In the lab, CuAl (C2/m) shows a volume of 14.03 Å³/atom (diffraction). r²SCAN predicts that CuAl in Pnma has an atomic volume of 13.3 Å3/atom. r²SCAN predicts that CrMnPt2 in Pmmm has a max. atomic-sphere spin moment m_s of 3.94 μ_B. r²SCAN+rVV10 shifted to the HSE06 gap gives SrY2S4 in Fd-3m a direct optical absorption onset E_onset at 10 μm⁻¹ of 4.05 eV, a direct absorption coefficient at 589 nm of 0.00 per μm and an ideal solar cell efficiency for a 0.5 μm thick absorber with direct absorption only of 0.4 %. r²SCAN+rVV10 gives Y3ZnC3 in Pmma an Im ε_inter at ħω = 0.5 eV of 29, an Im ε_inter at ħω = 0.75 eV of 24, an Im ε_inter at ħω = 1 eV of 17, an Im ε_inter at ħω = 1.25 eV of 16, an Im ε_inter at ħω = 1.5 eV of 13 and an Im ε_inter at ħω = 2 eV of 8.9. r²SCAN gives BaCrSe2F in P21/m a nearest-neighbour bond length d(Cr–F) of 1.97 angstrom, a nearest-neighbour bond length d(Cr–Se) of 2.51 angstrom and a nearest-neighbour bond length d(Ba–F) of 2.54 angstrom. r²SCAN gives Mn3ZnC2 in P63/mmc a nearest-neighbour bond length d(Mn–C) of 1.93 angstrom and a nearest-neighbour bond length d(Mn–Zn) of 2.69 angstrom. r²SCAN with spin–orbit coupling predicts that YBi3S6 in P21/m has a r2SCAN band gap with spin-orbit coupling of 0.90 eV. r²SCAN gives RhPt6Ge in Fmmm an atomic volume of 15.1 Å3/atom. r²SCAN predicts that Ca2Ge3O8 in C2/m has a formation energy of -2.36 eV atom⁻¹. r²SCAN+rVV10 predicts that RbAg2CuSe2 in Pnnm has an electron effective mass of 0.70 m_e. r²SCAN predicts that Pd5Au4Al4 in I4/m has a theoretical band gap in the presence of spin-orbit coupling of 0.00 eV. r²SCAN predicts that ordered Sr0.2Ca0.8Zn in P4/mmm has a reflectance at 450 nm of 57 %, a reflectance at 550 nm of 58 %, a reflectance at 633 nm of 48 % and a reflectance at 650 nm of 48 %. r²SCAN gives Li2CuP2O7 in C2/c an elastic constant C44 of 44.7 GPa, an elastic constant C55 of 22.4 GPa, an elastic constant C66 of 28.9 GPa, an elastic constant C15 of 23.4 GPa, an elastic constant C25 of 19.2 GPa and an elastic constant C35 of 11.9 GPa. r²SCAN predicts that Sc3Ru3GeAs2 in P-62m has an electric field gradient V_zz at Sc of -1.85 ×10²¹ V/m², a Sc-site field-gradient asymmetry parameter of 0.52, a magnitude of C_Q(Sc) of 9.85 MHz, a max. NQR freq. (Sc) of 2.05 MHz, an electric field gradient V_zz at Ru of 2.71 ×10²¹ V/m² and a Ru-site field-gradient asymmetry parameter of 0.23. r²SCAN+U gives AgMnP2O7 in P21/c a N_V (300 K) of 2.1e+20 cm⁻³, an E(VB) − E(VB−1) in the spin channel of the valence-band maximum of 0.00 eV and an energy separation between the spin-up and spin-down valence-band maxima of 0.32 eV. r²SCAN+rVV10 predicts that BaHgGeS4 in Ama2 has an effective hole mass parallel to b of 0.48 m_e, a hole effective mass along [001] of 1.2 m_e and an effective mass of holes in the a direction of 4.1 m_e. r²SCAN+rVV10 gives Ba2AgP3 in Fmmm a 5p orbital population per Ba atom (occupied states) of 6.0, a Ba 5p-band center vs. E_F (occupied states) of -13.30 eV, a 4d orbital population per Ag atom (occupied states) of 9.7, an Ag 4d-band center vs. E_F (occupied states) of -5.27 eV, a 3p orbital population per P atom (occupied states) of 4.2 and a P 3p-band center vs. E_F (occupied states) of -2.53 eV. r²SCAN+rVV10 gives K3Np2PuS6 in C2/m a volume magnetization μ_0M of 0.47 T. When PrFeO3 (Pnma) is measured, the ordered moment is 4.14 μB (for Fe, 8 K, neutron powder diffraction). HSE gives PrFeO3 in Pnma (remark: 4f moments left out) a highest Fe on-site moment magnitude within atom-centered spheres of 3.98 μ_B. r²SCAN gives Zr2Cu2GeSiAs2 in P-4m2 a theoretical VBM–CBM gap of 0.00 eV. r²SCAN gives ScNi5P2 in Immm an elastic shear modulus of 81.9 GPa, a modulus of elasticity of 214 GPa, a Poisson's ratio of 0.31, a calculated density of 6.85 g/cc, a bulk modulus of 186 GPa and a universal elastic anisotropy index of 0.43. r²SCAN predicts that Er2Al3Ge4 in Cmce has a bulk elastic modulus of 84 GPa. HSE predicts that LiEu2IrO6 in P21/c has a theoretical minimum vertical gap between the valence and conduction bands of 0.93 eV. r²SCAN predicts that Mg2Cu in I4/mcm has a mean Bader basin volume V_Bader of Mg of 9.3 Å^3 and a mean Bader basin volume V_Bader of Cu of 34.7 Å^3. r²SCAN+rVV10 gives VP5O15 in P21/m an atomic volume of 13.6 Å3/atom. r²SCAN gives LaRhGa4 in Pmma an average interband dielectric loss factor ε″ over the 800–2500 nm band of 31. r²SCAN predicts that Mg2Au2Zn in P4/mbm has a dip position in the reflection spectrum of 460 nm and a dip reflectivity R_dip of 77 %. r²SCAN+rVV10 predicts that Mn3GeS7 in P1 has a bulk elastic modulus of 30 GPa. r²SCAN gives V10Ge6C in P-31m a total magnetic moment per atom of 0.07 μB/atom. r²SCAN predicts that CoRuP4 in P2/m has an atomic volume of 13.8 Å3/atom. r²SCAN+rVV10 gives Co2PdTe3 in P21/m a 5p orbital population per Te atom (occupied states) of 4.3 and a Te 5p-band center vs. E_F (occupied states) of -3.46 eV. r²SCAN predicts that Ti2P in I4/mmm (remark: metallic, and in good metals electrons carry most of the heat) has a ratio of bulk modulus to shear modulus of 1.87, a longitudinal sound velocity v_L of 7.55 km/s, a shear sound velocity of 4.22 km/s, a v_m of 4.70 km/s, a Debye characteristic temperature of 571 K and a lower limit of lattice thermal conductivity of 1.5 W/(m·K).